Simulation summary

We ran r2SCAN+rVV10 on BaLa₂ZnSe₅ (I4/mcm) and found that its V/N is 27.0 Å³ per atom.
We ran r2SCAN+rVV10 on Ba₂CBi (P1) and found that its V/N is 34.4 Å³ per atom.
We ran r2SCAN+rVV10 on nickel(II) pyrovanadate (Ni₂V₂O₇) (C2/m) and found that its V/N is 11.5 Å³ per atom. As measured, Ni2V2O7 (P21/c) has a volume of 11.33 Å³/atom (diffraction).
When ordered Mg₀.₇Zn₀.₃O (Pmmn) is calculated with HSE06, the V/N is 9.4 Å³ per atom.